DFT results

crystal  symmetry  case  functional  remark  volume [Å³/atom]  observed
Hf4PtPd  P4/mmm, no. 123  uniaxial [001] strain of +1.2%  TM  -  19.0  -
CsRbLi2Zn2O4  C222  -1% uniaxial strain along [001]  r²SCAN  -  14.5  -
NaBaLaWO6  F-43m, no. 216  -  DFT-LDA  -  15.2  -
ordered WGe0.5Si1.5  Amm2, no. 38  -  GGA-PBEsol  -  13.7  -
Cu2MgSiTe4  I-42m, no. 121  -  SCAN  -  27.4  -
Sc3Cu2Zn  P4/mmm, no. 123  uniaxial [110] strain of +0.5%  MACE-MPA-0 (machine-learned potential)  -  17.8  -
O  P4_2/mnm, no. 136  -  r2SCAN+D3(BJ)  doubtful: two programs disagree under rVV10  18.0  -
TaZnRhAl  F-43m, no. 216  -  vdW-DF3-opt2  -  15.0  -
NaZnSeH  R-3m, no. 166  -1.5% isotropic strain within the (11-20) plane  PET-OMAD-S (machine-learned potential)  -  17.7  -
SrPt4O8  R-3m, no. 166  -  HSE  -  15.7  -
TiRuNiAl  F-43m  -  rMS-RPBEl  -  13.4  -
fluorite-type SrCl2  -  -  PBEsol+D3(BJ)  -  26.6  volume 28.23 Å³/atom (diffraction)
Zr2MoAu  Fm-3m, no. 225  +2% isotropic strain within the (001) plane  EAM (force field)  -  20.5  -
VCl2  C2/m  -  r2SCAN+D3(BJ)  -  21.1  -
CaGa2S2Te2  C2  -  DFT-LDA  -  27.2  -
Pd3PtAg2S6  P-3m1  at 8 GPa  r²SCAN  -  16.9  -